Calculated properties

BiSn6Au3Sb2 (C2/m) by r2SCAN+SOC → DOS near E_F (about ±0.4 eV) 0.435 states/eV per atom
MgV2I6 (C2/m) by rVV10 → B_0 22 GPa
Pb3SO4I2 (Amm2) by HSE06 → computed smallest valence-to-conduction band gap at the same k-point 2.119 eV
SnPb3Se4 (R-3m), -3% biaxial strain parallel to (0001) by r2SCAN → strain energy 12.88 meV per atom, average of the two in-plane principal stresses (tension taken as positive) -2.431 GPa
ordered In0.25Ga0.75Sb (Pm) by r2SCAN+SOC → volume 30.4 A^3/atom
Zn2Ti2C (R-3m) by PBEsol → elastic modulus C33 189.2 GPa, elastic modulus C44 32.29 GPa, ħω_p (directional average) 3.223 eV, Drude ħω_p (ab-plane component) 3.518 eV, intraband plasma energy for polarisation parallel to the c axis 2.533 eV, ⟨ρλ⟩ (orientational average) 19.00 10⁻¹⁶ Ω m²
TlInS (P3m1) by MS2 → computed E_g 0.00 eV
Ga5In2Sb7 (R3m) by optB88-vdW (remark: doubtful: it includes the strain energy of another functional's geometry) → formation energy -0.11 eV per atom
InScSe2 (P63/mmc) by r2SCAN → volume 25.4 A^3/atom
Pb3C2Ge (Cm) by r2SCAN+SOC → DOS near E_F (about ±0.4 eV) 0.152 states/eV per atom
Ba2PdGe (Amm2) by PET-MAD-S 1.6 (machine-learned potential) → formation energy -0.70 eV per atom
ZrZnCu2Se4 (I-42m), +4.5% [001]/[100] shear strain by r2SCAN (remark: doubtful) → ε(0) 12.1
TiNbO4 (I-4m2), -2% uniaxial strain along [001] by PBEsol → net magnetic moment μ 0.08 Bohr magnetons per atom
MoCoN2 (P63/mmc) by SevenNet-0 (machine-learned potential) → volume 9.8 A^3/atom
BSe (R-3m) by HSE06+D3(BJ) → volume 15.4 A^3/atom
ordered Mg0.25Cd0.5Hg0.25S (Pm), uniaxial [001] strain of +2.4%, laterally clamped by r2SCAN → strain energy 3.651 meV per atom, axial stress under uniaxial loading (tensile positive) 1.944 GPa
Bi2Mg4O (I4/mmm) by MACE-MPA-0 (machine-learned potential) → lowest optical phonon frequency at Γ (imaginary shown as negative) 54.84 1/cm
BaCaAg2As2 (P-3m1) by LDA+SOC (remark: without LO-TO splitting) → highest Γ-point phonon frequency 205 1/cm
PbSrSeO6 (P312), in the SrPbTeO6 lattice by PBEsol (remark: doubtful) → average electronic part of the relative permittivity 4.458, static refractive index n(0) averaged over directions 2.111
Ga3MgSr (I-4m2) by HSE06 → volume 22.3 A^3/atom
CSi3 (P-6m2), +1.5% biaxial strain parallel to (0001) by r2SCAN → volume 15.2 A^3/atom
HfPtSe2Te2 (Cm) by r2SCAN+D3(BJ) → DOS near E_F (about ±0.4 eV) 0.159 states/eV per atom
CuAuRb2Se2 (C2/m), uniaxially strained by +2% along [001] by r2SCAN → volume 34.7 A^3/atom
chalcopyrite CdSiAs2 (I-42d), -1% biaxial strain parallel to (100) by r2SCAN → volume 23.7 A^3/atom
Tl4As3Bi (P-43m) by HSE06 (remark: doubtful: it includes the strain energy of another functional's geometry) → formation energy 0.11 eV per atom
scheelite-type ScVO4 (I41/a) by MS-B86bl → volume 10.8 A^3/atom [experiment: ScVO4 (I41/amd): volume 11.72 Å³/atom (diffraction)]
Ga4CuIr (I422) by r2SCAN → volume 15.4 A^3/atom
Li2PtH6 (Fm-3m), +3.6% biaxial strain in the (001) plane, other dimensions held by optB88-vdW → strain energy 5.179 meV per atom, average of the two in-plane principal stresses (tension taken as positive) 2.549 GPa
CuLaY (Cmcm) by r2SCAN → volume 27.8 A^3/atom
rhombohedral AlLaO3 (R-3c), -3% biaxial strain parallel to (0001) by PBEsol → lowest optical phonon frequency at Γ (imaginary shown as negative) -95.05 1/cm, average electronic part of the relative permittivity 4.837, static refractive index n(0) averaged over directions 2.199, signed birefringence (n_ε − n_ω) -0.006 [experiment: unstrained AlLaO3 (R-3c): refractive index 2 (at 1240 nm, spectroscopic ellipsometry); unstrained AlLaO3 (perovskite, R-3c): electronic permittivity 4.51 (single crystal, FTIR reflectivity with factorized TO-LO fit)]
Ni2MgSb (Immm) by r2SCAN → computed E_g 0.00 eV
AgY2NaSe4 (P2/m), uniaxially strained by -2% along [010] by HSE06 → cell parameter a 7.226 angstrom, cell parameter along the b axis 4.045 angstrom, cell parameter along the c axis 7.172 angstrom, ρ_calc 5.247 g/cm^3, mean nearest-neighbor separation 2.877 angstrom, minimum first-shell distance around Se 2.843 angstrom